1. BiSbSe₃ in #160: SevenNet-0+D3(BJ) (machine-learned potential) volume 27.4 Å³ per atom
2. CoCrSi₂(100) slab in #4, 9.1 Å thick film: PBE electron work function 4.72 eV
3. Sn₂SiGe₃ in #8: PBE formation energy per atom 0.06 eV per atom
4. HfTiSiGe in #6, As substitutional on Ge (9-fold site), 25% As substitution: PBEsol density of states N(E) averaged over approximately EF ± 0.4 eV 0.387 states/eV per atom
5. PtSeTe in #156, freestanding sheet, 1-layer slab: LDA (remark: doubtful) valence band maximum below the vacuum level 4.95 eV
6. zinc-blende CdS in #216: r²SCAN volume 25.5 Å³ per atom [experimental value: volume 24.81 Å³/atom (diffraction)]
7. Al₂Ga₆Te₃Se₃S₂ in #6: r²SCAN+D3(BJ) average nearest-neighbor distance around Ga (CN = 4) 2.491 Å, average nearest-neighbor distance around Al (CN = 4) 2.505 Å
8. LiSbTe₂(112̄0) slab in #164, 8.5 Å thick film: PBE (remark: doubtful: it includes the strain energy of another functional's geometry) E_surf 0.28 J m-2
9. tetragonal CsAuCl₃ perovskite, neutral O in an interstitial position, 30-atom supercell: PBEsol max. displacement of host atoms 1.087 Å
10. HfTa in #166: PBEsol volume 19.6 Å³ per atom
11. Ge₂SiN₄ in #6: PBE volume 12.1 Å³ per atom
12. WMoP₂I₂ in #26: optB88-vdW density of states N(E) averaged over approximately EF ± 0.4 eV 0.588 states/eV per atom
13. Cd₅ZnSe₃Te₃ in #8, neutral vacant Se site (site 2 of 3), 36-atom host supercell, chemical potentials taken from the elemental phases: PBEsol formation energy 2.56 eV
14. NbVO₅(010) slab in #8, 3.7 Å thick film: RPBE electron affinity (EA) 4.37 eV
15. Ag2As2S3Te2Se in Cm: PET-OMat-S (machine-learned potential) Voigt–Reuss–Hill shear modulus 5.54 GPa, isotropic Young's modulus in the Voigt–Reuss–Hill (VRH) scheme 14.17 GPa, max. Γ phonon freq. (computed cell) 351.1 cm⁻¹
16. HfTaSe₄ in #10, freestanding sheet, 1-layer slab: vdW-DF-cx cleavage energy 0.39 J m-2
17. PtCoCu6 in P4/mmm: PBE magnetic moment 0.18 μB per atom
18. Hf₂S in #194, neutral vacant S site, supercell size: 24 atoms, chemical potential limit: Hf-rich: PBEsol formation energy 1.06 eV
19. Cu3Al2 in C2/m, (001) surface, 8.6 Å film: PBE electron work function 4.30 eV
20. MgSiN₂, (110)-oriented film, ~10 Å thick, indexed on the ordered crystal's axes: PBEsol electron affinity (EA) 2.73 eV
21. AuCuO₄F₂ in #5, freestanding sheet, 2-layer slab: PBE+D3 theoretical smallest valence-to-conduction band gap at the same k-point 1.026 eV
22. Ti₂CuAl in #65, neutral Ti antisite on the Al site, 32-atom supercell: vdW-DF2 density of states N(E) averaged over approximately EF ± 0.4 eV 1.015 states/eV per atom
23. ReFe₃(101̄1) slab in #194, 8.8 Å thick film: r²SCAN (remark: doubtful) electron work function 4.59 eV
24. Cd₂Zn₂S₃Se in #8: LDA theoretical largest spacing between adjacent energy levels near the Fermi level 1.121 eV, theoretical E_gap (HOMO-LUMO) 1.121 eV